Al₂SrS₄ (I422), on the lattice of BaAl2S4 by evGW@r²SCAN => calculated electronic band gap 5.64 eV
NbPt3 (I4/mmm) by GGA-PBEsol => D(E) averaged from about 0.2 eV below to about 0.2 eV above EF 0.512 states/eV per atom, Fermi-surface average of vF 4.697 10⁵ m/s, G_VRH 122.2 GPa, Hill Young's modulus EH 320.7 GPa, elastic modulus C11 393.7 GPa, elastic modulus C12 230.6 GPa
FeBiO₃ (R3̄c) by BEEF-vdW => atomic volume 12.1 A^3/atom; vs experiment: FeBiO3 (R3c): volume 12.40 Å³/atom (10 K, diffraction)
Ca₄RbCs₃As₂Sb₂ (I4mm) by r²SCAN => calculated electronic band gap 1.95 eV